With GGA-PBEsol, we obtain for BaCd6Zn in P4/mmm ((110) plane strained biaxially by -1%) an atomic volume of 24.5 Å³/atom.

Calculations on chalcopyrite AgGaS2 with DFT-LDA yield an atomic volume of 20.5 Å³/atom. Experiment gives it a volume of 21.15 Å³/atom (diffraction).

Calculations on CdCu4S8Sn2Zn in C2 with HSEsol yield a calculated band gap of 1.28 eV.

Calculations on Ag5GaAs in P4/mmm with r²SCAN yield a reflectance at 589 nm of 61.55 %, a n at 589 nm of 1.659 and an extinction coefficient κ (λ = 589 nm) of 3.192.

Calculations on an ultrathin sheet of Se3Zr with r²SCAN yield a CBM depth below vacuum of 4.72 eV.

With optPBE-vdW, we obtain for MnFe3CoNi3 in Imm2 a net spin moment of 1.34 Bohr magnetons per atom.

Calculations on In3Pu in Pm-3m with SCAN+rVV10 (remark: not the ground state) yield a net spin moment of 1.47 Bohr magnetons per atom.

With r²SCAN, we obtain for CdHg3S4 in P-43m (on the lattice of MgHg3S4) a bulk elastic modulus of 68 GPa.

With HSE, we obtain for F6GaNiTl in P312 a net spin moment of 0.22 Bohr magnetons per atom.

With r²SCAN, we obtain for N2OTaY in P3221 an electron band mass of 0.51 mₑ.

Calculations on Au5Ni4 in C2/m (spin-polarized, FM) with r²SCAN yield a D(E) averaged from about 0.4 eV below to about 0.4 eV above E_F of 1.038 states/eV per atom and a maximum local spin moment of 0.490 μ_B.

With GGA-PBEsol, we obtain for Nb3Si2 in P4/mbm ((110) plane strained biaxially by -1%) a D(E) averaged from about 0.2 eV below to about 0.2 eV above E_F of 0.701 states/eV per atom, a strain-induced change in total energy of 4.249 meV/atom and a mean in-plane stress σ_∥ (positive = tensile) of -4.033 GPa.

Calculations on GaMn2Zn in P4/mmm with GGA-PBEsol yield an a-axis length of 3.792 Å, a cell length c of 3.541 Å, a ρ_calc of 7.988 g/cm3 and an average nearest-neighbor distance of 2.594 Å.

With PET-OMAD-S (machine-learned potential), we obtain for MgPb4S5 in I4 an elastic tensor component C44 of 13.36 GPa, a VRH Poisson's ratio of 0.287, a longitudinal sound velocity v_l (polycrystalline) of 3.463 km/s, a transverse sound velocity v_t of the polycrystalline aggregate of 1.893 km/s and a Debye characteristic temperature from elastic data of 217.1 K.

Calculations on MnPd3Zn4 in P4/mmm with MACE-MPA-0 (machine-learned potential) yield an elastic tensor component C11 of 116.7 GPa, an elastic tensor component C12 of 119.3 GPa, an elastic tensor component C13 of 112.5 GPa, an elastic tensor component C33 of 135.5 GPa and an elastic tensor component C44 of 76.74 GPa.

Calculations on Bi2CaO6Zr in R3 with HSE yield a calculated minimum vertical band gap of 4.496 eV.

Calculations on B3Ga2InN6 in P-62m with HSE06+D3 yield a calculated minimum vertical band gap of 1.973 eV.

Calculations on AgMoPt in Cmmm with EAM (force field) (remark: doubtful: it relaxed to a cell whose proportions differ from the given one's by over 8%) yield a modulus of rigidity (Hill average) of 32.60 GPa, a modulus of elasticity (Hill average) of 90.55 GPa, a VRH Poisson's ratio of 0.389, a longitudinal sound velocity v_l (polycrystalline) of 3.608 km/s, a transverse sound velocity v_t of the polycrystalline aggregate of 1.538 km/s and a Debye characteristic temperature from elastic data of 205.3 K.

Calculations on Ga2GeIn2Se6Sn in Amm2 ((001) plane strained biaxially by +2.25%) with r²SCAN yield a longest In bond length in the first coordination shell of 2.968 Å and an out-of-plane strain normal to (001) of -2.984 %.

Calculations on Ca3GeO5 in P-43m (-1.5% biaxial strain in the (001) plane) with vdW-DF2 (remark: doubtful) yield a hole eff. mass (directional harmonic avg.) of 2.090 mₑ.

Calculations on Na2NiCrF7 in Imma (-1% biaxial strain in the (001) plane) with r²SCAN yield an a-axis length of 7.069 Å, a b of 10.10 Å, a cell length c of 7.439 Å, a ρ_calc of 3.624 g/cm3, an average nearest-neighbor distance of 1.988 Å and a smallest first-neighbour distance of chromium of 1.903 Å. Experiment gives Na2NiCrF7 (Imma) a = 7.183, b = 10.224, c = 7.414 Å (powder, on the paper's own axes).

Calculations on Cs4Mg2SiSn in Amm2 with GGA-PBEsol yield a Debye characteristic temperature from elastic data of 118.4 K.

Calculations on F4Gd3S2 in I4/mmm (uniaxial strain ε = +3% along [001]) with GGA-PBEsol (remark: doubtful: the average over energy may be far from the value at the Fermi level itself, and can even change the other way) yield a D(E) averaged from about 0.2 eV below to about 0.2 eV above E_F of 2.568 states/eV per atom.

With HSE, we obtain for InGe2Te3 in Immm (+3% biaxial strain in the (001) plane, other dimensions held) a D(E) averaged from about 0.2 eV below to about 0.2 eV above E_F of 0.330 states/eV per atom.